ε-InSe, selenium-site tellurium (site 1 of 2), 1 out of 16 by HSE06+D3(BJ) → computed largest energy gap near the Fermi level 1.145 eV, computed energy of the lowest unoccupied state relative to the highest occupied state 1.145 eV; vs measured: undoped InSe (P-6m2): band gap 1.31 eV (4 K, near-band-edge photoluminescence peak)
SrRhO6At (space group P312) by PET-MAD-S 1.6 (machine-learned potential) → volume per atom 15.0 Å³/atom
PdBiSe (space group P213) by r2SCAN → volume per atom 22.9 Å³/atom
Cs2CaZn2SeS3 (space group Cm) by HSE06 → mass per unit volume 4.049 g cm⁻³, average nearest-neighbor distance 2.666 Å, lattice constant a 15.83 Å, cell parameter along the b axis 4.097 Å, cell length c 8.154 Å, β (conventional cell) 108.4 deg
La2Pd4Sn3Ge (space group C222), tin-site magnesium (4-fold site), 1 out of 9 by r2SCAN → substitution energy 0.08 eV
Sr4IrO6 (space group R-3c) by SevenNet-l3i5 (machine-learned potential) → ΔH_f -2.26 eV atom⁻¹
Ni7Ge2Si(100) surface (space group I4/mmm), 7.2 Å thick by r2SCAN+rVV10 → D(E) averaged from about 0.2 eV below to about 0.2 eV above E_F 0.720 states/eV per atom
Mo4Ge3Si5 (space group P4mm), molybdenum-site niobium (site 4 of 4), 1 out of 16 by PBEsol → D(E) averaged from about 0.4 eV below to about 0.4 eV above E_F 0.201 states/eV per atom
CaZrV2O8 (space group I-4m2), (100) surface, 3.5 Å film by HSE06 → IP 8.16 eV
TaNiAgAl (space group F-43m) by PBEsol → lattice constant a 6.186 Å
Ba3CaFe2O9 (space group P-3m1), neutral Ca-on-Fe antisite, 30-atom cell by PBEsol → net magnetic moment of the simulation cell (spin only) 2.088 μB, maximum local spin moment 2.148 μB
Sc4C2Bi (space group R-3m), W substituting for Sc (site 2 of 2), 6.25% W by r2SCAN → D(E) averaged from about 0.4 eV below to about 0.4 eV above E_F 0.583 states/eV per atom
MgZnGa (space group P-6m2), (11-20) surface, 10.8 Å film by r2SCAN → average nearest-neighbor distance 2.661 Å, film thickness t from the outermost nuclear positions 9.084 Å, smallest interatomic separation 2.495 Å
Mg8SiSn3, (111)-cut slab, about 12 Å thick, with cadmium in place of the outermost magnesium by HISS+SOC → computed minimum vertical band gap 0.304 eV
GaB4As5 (space group Imm2), (100) surface, 6.9 Å film by HISS → IP 5.93 eV
Co2FeAl (space group Fm-3m) by LDA → D(E) averaged from about 0.4 eV below to about 0.4 eV above E_F 0.703 states/eV per atom, spin polarisation near the Fermi level -35.91 %, maximum local spin moment 2.596 μB; vs measured: CoFe0.5Al0.5 (Pm-3m): ordered moment 2.68 μB (film, 10 nm, for Fe, 300 K, XMCD sum rules)